Simulation summary

## AlRu5 (P-6m2, no. 187)
HISS+SOC results
calculated bandgap energy: 0.0 eV

## Be2HgZnSe4 (Cm), +5.4% shear strain between [100] and [010]
HSE06 hybrid DFT results
calculated bandgap energy: 2.0 eV

## Zn2CdMg (I4/mmm, no. 139), constrained to the MgAuZn2 lattice
HSE12 results
calculated bandgap energy: 0.0 eV

## Zn2CuMo (P4/mmm, no. 123)
r2SCAN meta-GGA results
calculated bandgap energy: 0.0 eV

## In5P2As3 (Imm2, no. 44)
r2SCAN meta-GGA results
calculated bandgap energy: 0.4 eV
measured: In5P2As3 (alloy, F-43m): band gap = 0.79 eV (film, 77 K, photoluminescence)

## C (carbon) (Fd-3m, no. 227), +2.4% uniaxial deformation along [111]
DD-r2SCANH results
calculated bandgap energy: 5.5 eV
measured: unstrained C (diamond, Fd-3m): band gap = 5.47 eV

## MgSiS3 (R-3, no. 148)
r2SCAN meta-GGA results
calculated bandgap energy: 2.0 eV

## Pt2ZrSe4Te2 (P3m1, no. 156)
HSE06+D3(BJ) results
calculated bandgap energy: 0.0 eV

## MgZnCdSe3 (P1)
LDA+U results
calculated bandgap energy: 1.4 eV

## NbTiCN (R-3m, no. 166)
HSE06 hybrid DFT results
calculated bandgap energy: 0.0 eV

## CuIrWMo (F222, no. 22)
HISS results
calculated bandgap energy: 0.0 eV

## CuRbSe (P-6m2, no. 187)
DFT-LDA results
calculated bandgap energy: 0.0 eV

## Mg2SiO4 (magnesium orthosilicate) (Cmc2_1, no. 36)
PBE0 results
calculated bandgap energy: 7.5 eV
measured: Mg2SiO4 (forsterite, Pnma): optical gap = 7.5 eV (single crystal, onset of absorption, possibly excitonic, band gap may be higher, optical transmission)

## Ta2TiWC2 (P3m1)
DFT (PBEsol) results
calculated bandgap energy: 0.0 eV

## PbNiCa (P4/nmm, no. 129)
HSE06 hybrid DFT results
calculated bandgap energy: 0.0 eV

## alpha-lead(II) oxide, biaxially strained by -1.5% in the (110) plane
r2SCAN+rVV10 results
calculated bandgap energy: 1.3 eV
measured: unstrained PbO (α-PbO litharge, tetragonal, P4/nmm): band gap = 1.92 eV

## TiNa2Se3 (Imm2, no. 44), constrained to the Ag2TiSe3 lattice
MS2 results
calculated bandgap energy: 1.8 eV

## TiNbGeSi3 (C2, no. 5)
HISS results
calculated bandgap energy: 0.0 eV

## Pb2Cd4SSe5 (P3m1, no. 156), constrained to the Cd4Hg2SSe5 lattice
TASK results
calculated bandgap energy: 1.8 eV

## Ti2Hf (P-6m2, no. 187)
AM05 results
calculated bandgap energy: 0.0 eV

## Cd3MgO4 (P-4m2, no. 115)
r2SCAN meta-GGA results
calculated bandgap energy: 0.6 eV

## BaO (P63/mmc), at 2 GPa
M08-HX results
calculated bandgap energy: 5.0 eV
measured: BaO (Fm-3m) at ambient pressure: band gap = 3.9 eV

## Zn3Cu3Mg2 (Amm2, no. 38)
DFT (PBEsol) results
calculated bandgap energy: 0.0 eV

## CaAl4O7 (calcium dialuminate) (C2/c, no. 15)
HSE06 hybrid DFT results
calculated bandgap energy: 5.8 eV